Simulation summary

When unstrained LaMn2Si2 (I4/mmm) is measured, the ordered moment is 2.74 μB (for Mn, 4.2 K, neutron powder diffraction). Calculations on LaMn$_{2}$Si$_{2}$ (I4/mmm, #139) (-3% isotropic strain within the (001) plane) with DFT (PBEsol) yield a density of states within about 0.2 eV of the Fermi level of 0.571 states/eV per atom, a spin polarisation near the Fermi level of 16.28 %, a largest spin moment on one atom of 1.699 μB, an energy relative to the unstrained cell of 19.39 meV/atom and a mean in-plane stress, positive in tension of -6.332 GPa. With PET-MAD-S 1.6 (machine-learned potential), we obtain for Si$_{5}$C (I-4m2, #119) (-1% strain applied along the [001] axis) a volume of 16.3 Å³/atom. With DFT (r2SCAN), we obtain for SnSiO$_{4}$ (Pnc2, #30) (remark: doubtful: it includes the strain energy of another functional's geometry) a formation energy of -2.26 eV/atom. Calculations on Ga$_{3}$AlO$_{6}$ (Cm, #8) (+1% strain applied along the [001] axis) with GFN1-xTB (tight binding) yield an energy relative to the unstrained cell of 0.596 meV/atom and a uniaxial stress, positive in tension of 1.735 GPa.